Simulation summary

Q: What does HSE06 give for Cu₂ZnTiS₄ in P4̄2m, no. 111?
A: The volume per atom is 21.7 Å³/atom.

Task: estimate the r2SCAN result for Ba₂LaTaO₆ in Fm3̄m, no. 225.
Answer: incompressibility 136 GPa

Q: What does r2SCAN give for MgSb2O6 in P-31m?
A: The ρ_calc is 5.75 g/cm3, the E_compound − E_competing phases is 72 meV per atom and the atomization energy per atom is 4.53 eV atom⁻¹.
Experiment gives MgSb2O6 (byströmite, P42/mnm) a density of 5.99 g/cm³ (calculated from X-ray cell).

Q: What does r2SCAN+rVV10 give for Ba₃P₁₄ in C2, no. 5?
A: The volume per atom is 25.9 Å³/atom.
In experiments on Ba3P14 (P21/c), the volume is 24.94 Å³/atom (diffraction).

Task: estimate the r2SCAN result for Y2Ir5P2 in R-3m.
Answer: total magnetic moment per atom 0.00 μB per atom

Q: What does r2SCAN give for LiAg₂O₂ in P2/m, no. 10?
A: The total magnetic moment per atom is 0.00 μB per atom.

Q: What does PBE give for VOF in P21/c?
A: The G is 51 GPa and the E is 138 GPa.

Task: estimate the r2SCAN result for Li2S in Pnma.
Answer: total magnetic moment per atom 0.00 μB per atom

Q: What does HSE06 give for Na₃LiW₂O₈ in R3̄m, no. 166?
A: The volume per atom is 13.0 Å³/atom.

Q: What does HSE06 give for Ra₂AgSb in Fm3̄m, no. 225?
A: The calculated band gap is 0.61 eV.

Task: estimate the r2SCAN+rVV10 result for Gd₂Re₂I in P6₃/mmc, no. 194.
Answer: ρ_calc 10.30 g/cm3, atomization energy per atom 5.72 eV atom⁻¹ and DOS at the Fermi level 0.398 per eV per atom

Q: What does r2SCAN+rVV10 give for KAg2VS4 in Pma2?
A: The ρ_calc is 3.37 g/cm3 and the atomization energy per atom is 3.81 eV atom⁻¹.